Relaxed structures from a DFT study of W on Zr's site in ZrO2 (Pca21)

They can include metastable forms and reference structures, such as a clean host or a free molecule. Learned potentials proposed many of the starting structures, and made any amorphous part.

A periodic cell (O64WZr31, charge -4), relaxed in r2SCAN with forces of up to 0.23 eV/Å left:
96
Lattice="10.5722 0 0 5.2861 -10.1442 0 5.2861 0 -10.1948" pbc="T T T"
Zr 13.224 -6.479 -10.013
W 11.351 -8.724 -9.87
O 14.685 -9.991 -8.961
O 19.949 -9.932 -8.985
O 12.006 -0.181 -8.955
O 17.296 -5.268 -8.922
O 11.98 -5.209 -8.855
O 9.351 -4.866 -8.942
O 14.64 -4.877 -8.895
O 6.657 -0.322 -8.846
O 16.551 -7.969 -8.359
O 11.307 -2.87 -8.376
O 8.645 -2.197 -8.387
O 13.928 -2.184 -8.355
O 8.611 -7.206 -8.327
O 5.981 -2.918 -8.341
O 13.906 -7.157 -8.127
O 11.064 -8.19 -7.807
Zr 18.4 -8.975 -7.73
Zr 13.004 -8.939 -7.663
Zr 10.442 -6.281 -7.656
Zr 7.778 -3.874 -7.674
Zr 5.105 -1.151 -7.687
Zr 10.414 -1.192 -7.69
Zr 15.729 -6.233 -7.647
Zr 13.089 -3.904 -7.648
O 9.174 -9.96 -6.407
O 14.488 -9.993 -6.424
O 9.18 -4.887 -6.392
O 11.851 -0.227 -6.438
O 6.531 -5.275 -6.35
O 11.841 -5.297 -6.337
O 14.479 -4.856 -6.336
O 6.547 -0.25 -6.333
O 7.282 -7.99 -5.867
O 15.206 -7.243 -5.803
O 7.256 -2.915 -5.808
O 12.525 -2.91 -5.819
O 4.597 -2.204 -5.811
O 9.893 -2.216 -5.848
O 9.899 -7.196 -5.716
O 12.601 -8.005 -5.626
Zr 16.036 -8.991 -5.209
Zr 13.406 -1.202 -5.15
Zr 10.778 -8.936 -5.15
Zr 8.107 -6.268 -5.11
Zr 13.445 -6.252 -5.053
Zr 5.476 -3.904 -5.06
Zr 10.754 -3.911 -5.09
Zr 8.117 -1.19 -5.12
O 9.366 -9.974 -3.898
O 14.659 -9.956 -3.892
O 11.98 -0.241 -3.895
O 6.779 -5.251 -3.786
O 12.029 -5.26 -3.793
O 9.385 -4.907 -3.829
O 14.709 -4.927 -3.781
O 6.721 -0.202 -3.821
O 5.985 -7.961 -3.471
O 8.65 -7.281 -3.317
O 5.992 -2.867 -3.271
O 11.266 -2.892 -3.276
O 3.342 -2.198 -3.307
O 8.642 -2.227 -3.318
O 11.235 -7.977 -3.216
O 13.936 -7.251 -3.201
Zr 7.719 -8.982 -2.678
Zr 13.045 -8.967 -2.573
Zr 5.115 -1.167 -2.578
Zr 10.368 -6.261 -2.513
Zr 7.794 -3.898 -2.5
Zr 13.05 -3.872 -2.516
Zr 10.399 -1.148 -2.531
Zr 5.205 -6.382 -2.433
O 14.265 -10.124 -1.436
O 9.131 -9.875 -1.359
O 11.795 -5.283 -1.261
O 3.845 -4.886 -1.265
O 9.167 -4.868 -1.285
O 6.429 -0.174 -1.283
O 1.162 -0.108 -1.326
O 7.088 -7.739 -1.179
O 6.453 -5.166 -1.23
O 1.896 -2.842 -0.756
O 4.539 -2.158 -0.769
O 12.503 -7.974 -0.707
O 4.6 -7.286 -0.682
O 9.813 -7.258 -0.653
O 7.207 -2.832 -0.729
O 9.864 -2.213 -0.718
Zr 10.713 -8.957 -0.033
Zr 13.441 -6.292 -0.014
Zr 10.726 -3.913 -0.008
Zr 5.418 -3.834 -0.01
Zr 8.116 -1.141 -0.026
Zr 2.736 -1.006 -0.035

A periodic cell (O64WZr31, charge -3, atomic moments summing to 1 μB), relaxed in r2SCAN with forces of up to 0.21 eV/Å left:
96
Lattice="10.5722 0 0 5.2861 -10.1442 0 5.2861 0 -10.1948" pbc="T T T"
Zr 13.209 -6.446 -10.021
W 11.207 -8.645 -9.867
O 14.644 -9.966 -8.969
O 19.965 -9.898 -8.997
O 12.004 -0.172 -8.953
O 17.292 -5.263 -8.923
O 9.353 -4.866 -8.942
O 14.642 -4.867 -8.89
O 6.689 -0.241 -8.904
O 11.989 -5.178 -8.846
O 16.545 -7.965 -8.362
O 5.998 -2.892 -8.359
O 11.31 -2.85 -8.375
O 8.642 -2.189 -8.4
O 8.616 -7.207 -8.337
O 13.936 -2.152 -8.347
O 13.885 -7.153 -8.139
O 11.081 -8.206 -7.82
Zr 18.395 -8.966 -7.72
Zr 10.452 -6.274 -7.661
Zr 7.779 -3.883 -7.669
Zr 10.416 -1.175 -7.69
Zr 5.132 -1.133 -7.707
Zr 13.033 -8.95 -7.642
Zr 15.722 -6.234 -7.642
Zr 13.095 -3.876 -7.634
O 9.181 -9.959 -6.413
O 14.491 -9.985 -6.415
O 6.53 -5.269 -6.357
O 9.181 -4.892 -6.394
O 6.56 -0.258 -6.351
O 11.849 -0.224 -6.428
O 11.839 -5.287 -6.34
O 14.478 -4.855 -6.337
O 7.279 -7.987 -5.863
O 9.894 -2.213 -5.86
O 15.201 -7.245 -5.805
O 7.261 -2.917 -5.81
O 12.527 -2.906 -5.802
O 4.604 -2.196 -5.822
O 9.899 -7.207 -5.726
O 12.596 -8.014 -5.649
Zr 16.041 -8.987 -5.19
Zr 10.775 -8.944 -5.149
Zr 8.11 -6.27 -5.108
Zr 13.432 -6.255 -5.071
Zr 5.476 -3.893 -5.073
Zr 10.748 -3.906 -5.086
Zr 8.127 -1.196 -5.111
Zr 13.415 -1.197 -5.147
O 9.369 -9.973 -3.884
O 14.665 -9.961 -3.881
O 11.987 -0.238 -3.876
O 6.763 -5.256 -3.79
O 12.02 -5.269 -3.803
O 9.379 -4.91 -3.826
O 14.692 -4.917 -3.792
O 6.724 -0.206 -3.824
O 5.986 -7.962 -3.444
O 8.638 -7.28 -3.301
O 5.998 -2.873 -3.269
O 11.272 -2.895 -3.26
O 3.35 -2.202 -3.297
O 8.66 -2.233 -3.315
O 11.235 -7.983 -3.224
O 13.927 -7.248 -3.222
Zr 7.722 -8.991 -2.656
Zr 13.048 -8.964 -2.572
Zr 5.124 -1.175 -2.581
Zr 5.184 -6.353 -2.477
Zr 10.364 -6.273 -2.515
Zr 7.796 -3.904 -2.509
Zr 13.054 -3.896 -2.546
Zr 10.407 -1.146 -2.512
O 14.27 -10.126 -1.428
O 9.104 -9.931 -1.326
O 11.79 -5.284 -1.265
O 3.849 -4.889 -1.27
O 9.158 -4.877 -1.276
O 6.426 -0.173 -1.283
O 1.205 -0.117 -1.28
O 6.461 -5.2 -1.225
O 7.09 -7.79 -1.111
O 4.552 -2.175 -0.753
O 12.494 -7.965 -0.714
O 4.579 -7.306 -0.724
O 9.79 -7.274 -0.657
O 1.924 -2.871 -0.743
O 7.215 -2.84 -0.732
O 9.878 -2.209 -0.707
Zr 2.768 -1.132 -0.052
Zr 10.715 -8.956 -0.03
Zr 13.427 -6.282 -0.018
Zr 5.437 -3.855 -0.002
Zr 10.712 -3.927 -0.009
Zr 8.112 -1.146 -0.024
